DFT results

GaAlSeS, atomically thin sheet | r2SCAN+D3(BJ) (remark: doubtful) | ionization energy 5.73 eV
GeP, sheet, two layers, parallel, P over P | r2SCAN+D3(BJ) | ionization energy 5.68 eV
LaYMnRh2 (Pmmm, #47), (1+1) SL | MS2 | density of states within about 0.4 eV of the Fermi level 0.747 states/eV per atom | spin polarisation near the Fermi level -17.11 % | largest spin moment on one atom 3.911 μB
HfZrTiN (Cm, #8), (1+1) SL | BEEF-vdW | density of states within about 0.4 eV of the Fermi level 0.762 states/eV per atom
GdErB3C2 (Pmmm, #47), (2+2) SL | HISS | net moment 1.47 μB/atom
YCoBi2 (P4/nmm, #129) | MACE-MPA-0 (machine-learned potential) | elastic constant C44 16.70 GPa | highest zone-centre vibration of the computed cell 159.6 cm⁻¹ | Poisson's ratio (Hill average) 0.317 | longitudinal speed of sound in a polycrystal 3.221 km/s | transverse speed of sound in a polycrystal 1.666 km/s | elastic Debye temperature 192.9 K
YBiO3 (P-3m1), 2 + 2 superlattice | DFT-HSE06 | theoretical band gap 3.21 eV; vs expt.: YBiO3 (defective fluorite-type cubic, Fm-3m): smallest direct gap 3.6 eV (film, spectroscopic ellipsometry and optical transmission)
ordered Hf1.5Zr1.5N (R32, #155), (1+1) SL | DFT-r2SCAN | density of states within about 0.4 eV of the Fermi level 0.668 states/eV per atom